DFT results

Task: estimate the DFT (PBEsol) result for Ba$_2$ZrHfO$_6$ (space group P4/mmm).
Answer: mean atomic volume 15 Å³/atom

Task: estimate the PBE+D3(BJ) result for Nb2W2SSe7 (space group P3m1) (at 2 GPa).
Answer: relative volume variation -3.484 %

Q: What does SevenNet-0 (machine-learned potential) give for CuSbOS (space group R3m)?
A: The compression modulus is 49 GPa.

Experimentally, unstrained Si2N2O (Cmc21) has a volume of 11.76 Å³/atom (diffraction).
Task: estimate the DFT (PBEsol) result for disilicon dinitride oxide (Si$_2$N$_2$O) (space group Cmc2$_1$) (-1.6% biaxial strain in the (001) plane).
Answer: mean atomic volume 12 Å³/atom